Computed values

Tl3TaSe4 (thallium tantalum selenide) (space group I-43m, #217) | HSEsol (remark: without LO-TO splitting) | highest zone-center phonon 282 cm⁻¹
Ni4O8Sr (space group R-3m, #166) | r2SCAN+U (remark: without LO-TO splitting) | highest zone-center phonon 653 cm⁻¹
Bi14MoO24 (space group P1) | r2SCANh (remark: without LO-TO splitting) | highest zone-center phonon 921 cm⁻¹
CuErSe2 (space group P3m1, #156) | r2SCANh (remark: without LO-TO splitting) | highest zone-center phonon 214 cm⁻¹
Ba4O12TiZr3 (space group P4/mmm, #123) | hybrid DFT (HSE06) (remark: without LO-TO splitting) | highest zone-center phonon 728 cm⁻¹
Li4Mo3O8 (space group C2, #5) | r2SCAN+U (remark: without LO-TO splitting) | highest zone-center phonon 692 cm⁻¹
Ca2HfO4 (space group Pbam, #55) | r2SCAN0 (remark: without LO-TO splitting) | highest zone-center phonon 687 cm⁻¹
SiSe (space group Pnma) | r2SCAN+D4 (remark: without LO-TO splitting) | highest zone-center phonon 350 cm⁻¹
Ag2BeS4Sn (space group I-42m, #121) | r2SCAN+rVV10 (remark: without LO-TO splitting) | highest zone-center phonon 553 cm⁻¹
Br5Hg2Rb (space group P21/m, #11) | r2SCAN+rVV10 (remark: without LO-TO splitting) | highest zone-center phonon 247 cm⁻¹
SrGa2Sb2O7 (space group R32) | hybrid DFT (HSE06) (remark: without LO-TO splitting) | highest zone-center phonon 893 cm⁻¹
beta-K2SO4-type dibarium silicate | r2SCAN0 (remark: without LO-TO splitting) | highest zone-center phonon 964 cm⁻¹; vs observed: highest zone-centre phonon = 910 cm⁻¹ (powder, Raman)
Ag2GaInO4 (space group P-3m1, #164) | r2SCANh (remark: without LO-TO splitting) | highest zone-center phonon 684 cm⁻¹
Li4NbO12Ta3 (space group R3, #146) | hybrid DFT (HSE06) (remark: without LO-TO splitting) | highest zone-center phonon 929 cm⁻¹
rutile titania | DFT (r2SCAN) (remark: without LO-TO splitting) | highest zone-center phonon 812 cm⁻¹; vs observed: highest zone-centre phonon = 826 cm⁻¹ (rutile, Raman-active B2g mode)
Ba2LaO6Ta (space group C2/m, #12) | hybrid DFT (HSE06) (remark: without LO-TO splitting) | highest zone-center phonon 793 cm⁻¹
BaF7Ta (space group Pa-3, #205) | r2SCAN0 (remark: without LO-TO splitting) | highest zone-center phonon 671 cm⁻¹
O4Sn3Sr (space group P-62c, #190) | HSEsol (remark: without LO-TO splitting) | highest zone-center phonon 671 cm⁻¹
Y3GaO6 (space group Cmc21) | DFT (r2SCAN) (remark: without LO-TO splitting) | highest zone-center phonon 676 cm⁻¹
LuO4W (space group P2/c, #13) | r2SCAN+U (remark: without LO-TO splitting) | highest zone-center phonon 822 cm⁻¹
Mg2Se3TeZn2 (space group C2, #5) | HSEsol (remark: without LO-TO splitting) | highest zone-center phonon 294 cm⁻¹
O8SiSn6 (space group F-43m, #216) | r2SCANh (remark: without LO-TO splitting) | highest zone-center phonon 841 cm⁻¹
BaCa3O12Ti4 (space group P4/mmm, #123) | r2SCANh (remark: without LO-TO splitting) | highest zone-center phonon 867 cm⁻¹
AgGaS3Zn (space group I-42d, #122) | hybrid DFT (HSE06) (remark: without LO-TO splitting) | highest zone-center phonon 385 cm⁻¹
Ba8In8O19 (space group Cm, #8) | hybrid DFT (HSE06) (remark: without LO-TO splitting) | highest zone-center phonon 651 cm⁻¹
beta-La2WO6 (space group P212121) | DFT (r2SCAN) (remark: without LO-TO splitting) | highest zone-center phonon 872 cm⁻¹
AgGeLa3S7 (space group P63, #173) | DFT (r2SCAN) (remark: without LO-TO splitting) | highest zone-center phonon 418 cm⁻¹
BaO12Te4Y2 (space group P-1, #2) | r2SCANh (remark: without LO-TO splitting) | highest zone-center phonon 830 cm⁻¹
PKU-5 (Al4B6O15) | DFT (r2SCAN) (remark: without LO-TO splitting) | highest zone-center phonon 1420 cm⁻¹
Sc4In2O9 (space group P-3c1) | r2SCANh (remark: without LO-TO splitting) | highest zone-center phonon 688 cm⁻¹
perovskite MnVO3 (space group Pnma) | r2SCAN+U (remark: without LO-TO splitting) | highest zone-center phonon 740 cm⁻¹
Ag2GeMgO4 (space group I-4, #82) | DFT (r2SCAN) (remark: without LO-TO splitting) | highest zone-center phonon 771 cm⁻¹